## W3MoSe3Te5 (Pm)
PBE+D3(BJ) results
V/N: 23.1 Å3/atom

## MgGdEuP2 (Cmc2_1)
PBE+U results
V/N: 24.2 Å3/atom

## B2 RuAl (Pm-3m), -2.4% uniaxial strain along [001]
GGA-PBE results
V/N: 13.4 Å3/atom
experiment: unstrained RuAl (Pm-3m): volume = 13.39 Å³/atom (diffraction)

## spinel CdIn2O4 (Fd-3m)
SevenNet-0 (machine-learned potential) results
V/N: 14.5 Å3/atom
experiment: volume = 13.75 Å³/atom (diffraction)

## TiNbSi2 (Immm)
PET-OMat-S (machine-learned potential) results
V/N: 15.4 Å3/atom

## Hf5B4N (R-3m)
r²SCAN results
V/N: 13.4 Å3/atom

## GeTa4C4Sn (P3m1)
GGA-PBEsol results
V/N: 15.6 Å3/atom

## demicheleite-(Cl) (BiSCl), -1% (001) biaxial strain
SevenNet-0+D3(BJ) (machine-learned potential) results
V/N: 25.1 Å3/atom
experiment: unstrained BiSCl (Pnma): volume = 25.79 Å³/atom (diffraction)

## cubic BaTiO3, +1.5% (110) biaxial strain
PET-OMat-S (machine-learned potential) results
V/N: 13.4 Å3/atom
experiment: unstrained BaTiO3 (Pm-3m): volume = 12.86 Å³/atom (diffraction)

## NbPSe (Immm), +3% uniaxial strain parallel to [010]
PET-MAD-S 1.6 (machine-learned potential) results
V/N: 17.7 Å3/atom
experiment: unstrained NbPSe (Immm): volume = 17.15 Å³/atom (diffraction)

## Ag3In3SnSb (Pm)
r²SCAN results
V/N: 23.9 Å3/atom

## PtCu (P4mm)
PET-OMAD-S (machine-learned potential) results
V/N: 13.2 Å3/atom

## CuAl2-type CrSb2, AFM, alternating (001) planes
GGA-PBEsol results
V/N: 18.7 Å3/atom
experiment: CrSb2 (Pnnm): volume = 22.59 Å³/atom (diffraction)

## Au2P3 (C2/m), at 4.5 GPa
DFT-LDA results
V/N: 17.4 Å3/atom
experiment: Au2P3 (C2/m) at ambient pressure: volume = 18.77 Å³/atom (diffraction)

## BaSrZr2O6 (R3m)
MACE-MPA-0 (machine-learned potential) results
V/N: 15.1 Å3/atom

## TiSi2O6 (C2), -0.5% (100) biaxial strain
MACE-MPA-0 (machine-learned potential) results
V/N: 15.1 Å3/atom

## ZnP2O6 (Cc), +0.5% uniaxial strain along [010]
PET-OMat-S (machine-learned potential) results
V/N: 14.1 Å3/atom
experiment: unstrained ZnP2O6 (Cc): volume = 13.17 Å³/atom (293 K, diffraction)

## CdI2-type CoBr2
r2SCAN+rVV10 results
V/N: 24.4 Å3/atom

## Ru5Cu2Al3 (P2/m), at 5 GPa
PW91 results
V/N: 13.1 Å3/atom

## GeSc2Te4 (Cmme)
RPBE results
V/N: 30.9 Å3/atom

## Mg3ZnO4 (P-6m2)
SevenNet-l3i5+D3(BJ) (machine-learned potential) results
V/N: 11.2 Å3/atom

## NbP (Pnma)
GGA-PBEsol results
V/N: 15.8 Å3/atom

## InAlSb2 (Cm), +2% uniaxial strain along [010]
GGA-PBEsol results
V/N: 25.4 Å3/atom

## ZrTaN2 (P-3m1)
MACE-MPA-0 (machine-learned potential) results
V/N: 11.6 Å3/atom

## Ti5SiN8 (R-3m), at 10 GPa
GGA-PBEsol results
V/N: 9.9 Å3/atom

## Ge2SbGaTe5 (P3m1)
DFT-LDA results
V/N: 27.0 Å3/atom

## AuScO2 (P63/mmc), +1.5% biaxial strain in the (0001) plane
revPBE results
V/N: 14.8 Å3/atom

## CoWP (Pnma), at 3 GPa
GGA-PBE results
V/N: 12.1 Å3/atom

## Ni2PAs (P-6m2), +1% (0001) biaxial strain
PET-OMAD-S (machine-learned potential) results
V/N: 13.2 Å3/atom

## SnSi3Ge4 (Amm2), -3% (010) biaxial strain
DFT-LDA results
V/N: 21.9 Å3/atom

## SnGeSi6 (Cm), +0.8% (010) biaxial strain
GFN1-xTB (tight binding) results
V/N: 23.5 Å3/atom

## ScAlO3 (Cm), -1.6% uniaxial strain along [100]
rigid-ion Morse (force field) results
V/N: 10.5 Å3/atom
experiment: unstrained ScAlO3 (Pnma): volume = 9.30 Å³/atom (283 K, diffraction)